{"formula": "Ti10Pb4Sr11O35", "sg": "No. 1", "xc": "DFT (r2SCAN)", "V/N [Å^3/atom]": 13.1}
{"formula": "WZr15N16", "sg": "No. 164", "xc": "DFT (r2SCAN)", "V/N [Å^3/atom]": 11.9}
{"formula": "Ba5Ta24O66B", "sg": "No. 1", "xc": "DFT (r2SCAN)", "V/N [Å^3/atom]": 13.4}
{"formula": "RuBaO3", "sg": "No. 143", "xc": "DFT (r2SCAN)", "V/N [Å^3/atom]": 14.7, "expt.": "RuBaO3 (R-3m): volume = 13.78 Å³/atom (diffraction)"}
{"formula": "Bi2Ba9Te6", "sg": "No. 63", "xc": "r²SCAN+rVV10", "V/N [Å^3/atom]": 45.3}
{"formula": "BaLiP", "sg": "No. 194", "xc": "hybrid DFT (HSE06)", "V/N [Å^3/atom]": 25.4}
{"formula": "RhMnGe", "sg": "No. 46", "xc": "DFT (r2SCAN)", "V/N [Å^3/atom]": 14.7, "expt.": "volume = 14.71 Å³/atom (diffraction)"}
{"formula": "RuCa3NaO6", "sg": "No. 167", "xc": "DFT (r2SCAN)", "V/N [Å^3/atom]": 12.4}
{"formula": "AlZrRu2", "sg": "No. 225", "xc": "DFT (r2SCAN)", "V/N [Å^3/atom]": 15.3}
{"formula": "ScGa2RhO6", "sg": "P21/m", "xc": "DFT (r2SCAN)", "V/N [Å^3/atom]": 11.4}
{"formula": "RbNbTeO6", "sg": "Ima2", "xc": "DFT (r2SCAN)", "V/N [Å^3/atom]": 15.2}
{"formula": "TmAu3", "sg": "I4/mmm", "xc": "DFT (r2SCAN)", "V/N [Å^3/atom]": 19.2, "expt.": "TmAu3 (Pmmn): volume = 18.83 Å³/atom (diffraction)"}